At the MACE-MPA-0+D3(BJ) (machine-learned potential) level, Cu2SnS3 (Cc) (+1% uniaxial strain along [001], other dimensions held) shows an energy relative to the unstrained cell of 0.646 meV/atom and a uniaxial stress, positive in tension of 1.055 GPa.
At the DFT-PBEsol level, BaAuCd3 (I4mm) shows a volume of 26.0 Å³/atom.
According to DFT (LDA), YZn2Ge (P4/mmm) has a density of states within about 0.2 eV of the Fermi level of 0.271 states/eV per atom, a mean Fermi velocity of 9.133 10⁵ m/s, a shear modulus (Hill average) of 62.66 GPa, a Young's modulus (Hill average) of 153.4 GPa, an elastic constant C11 of 175.1 GPa and an elastic constant C12 of 78.92 GPa.
At the DFT-HSE06 level, TlCdInCl6 (P312) (on the lattice of TlHgInCl6) shows a mean distance to the nearest neighbour of 2.637 Å and a mean distance from the Cd site to its 6 nearest neighbours of 2.654 Å.
At the DFT-r2SCAN level, HgTlBiSnBr4 (Cm) (remark: doubtful) shows an electron effective mass of 0.33 m_e.
At the SevenNet-l3i5 (machine-learned potential) level, LaInF6 (Fm-3m) shows a lowest optical phonon at the zone centre (negative if imaginary) of -42.26 cm⁻¹.
At the SCAN level, Pd3Si (Pm-3m) shows a formation energy of -0.44 eV/atom. As measured, Pd3Si (Pnma) has a formation enthalpy of -253 kJ/mol, or -0.655 eV/atom (298 K).
At the AFQMC level, BAl3N3P (Amm2) shows a cohesive energy of 5.411 eV/atom.
According to DFT-PBEsol, Pb3Hg3S4Se2 (P3m1) (remark: without LO-TO splitting) has a highest zone-center phonon of 267 cm-1.
At the DFT-HSE06 level, LiTiPtAl (F-43m) shows a calculated smallest direct gap of 2.152 eV.
According to DFT-r2SCAN, WPt (P-1) has a resistivity at 300 K of 13.5 μΩ cm.
At the DFT-PBEsol level, NbNi2Al3 (P4/mmm) shows a resistivity at 300 K of 13.2 μΩ cm.
At the MACE-MPA-0 (machine-learned potential) level, Ti4CdAg (P4/mmm) shows a bulk modulus of 107 GPa.
According to r2SCAN+D3(BJ), Fr4K2I5Br (C2/m) has an electron effective mass of 0.34 m_e.
According to PBE0@PBE, ordered Si0.5Sn0.5 (P63mc) (at a pressure of 2 GPa) has a calculated smallest direct gap of 1.446 eV.
At the vdW-DF-cx level, VRh2Cu (Ama2) shows a calculated band gap of 0.00 eV.
According to DFT-r2SCAN, NiCo3GeSi3 (R3) has a calculated band gap of 0.00 eV.
According to WC, CuGaSe2 (I-42m) has a volume of 22.9 Å³/atom. In the lab, CuGaSe2 (I-42d) shows a volume of 21.76 Å³/atom (293 K, diffraction).
According to MS1, ScFeGa5 (P4/mmm) has a density of states within about 0.2 eV of the Fermi level of 0.451 states/eV per atom.
At the PET-OMat-S (machine-learned potential) level, Pb3Ge5 (Amm2) (remark: doubtful: it relaxed to a cell whose proportions differ from the given one's by over 8%; without LO-TO splitting) shows a highest zone-center phonon of 238 cm-1.
According to PET-MAD-S 1.6 (machine-learned potential), Hf2ZrZn3Al6 (C2/m) has a transverse speed of sound in a polycrystal of 3.313 km/s and an elastic Debye temperature of 428.8 K.
According to DFT-r2SCAN, Ba3LaO4 (C2/m) (-4.5% biaxial strain in the (001) plane) has a lattice constant a of 12.19 Å, a lattice constant b of 3.634 Å, a lattice constant c of 6.935 Å, a density of 6.771 g/cm³, a mean distance to the nearest neighbour of 2.541 Å and a shortest distance from La to its first shell of neighbours of 2.457 Å.
At the DFT-HSE06 level, ScAl2N3 (I-4m2) (at a pressure of 10 GPa) shows a calculated smallest direct gap of 3.644 eV.
At the r2SCAN+D3(BJ)-ATM level, HgZnCdSe3 (Cc) shows a volume of 26.5 Å³/atom.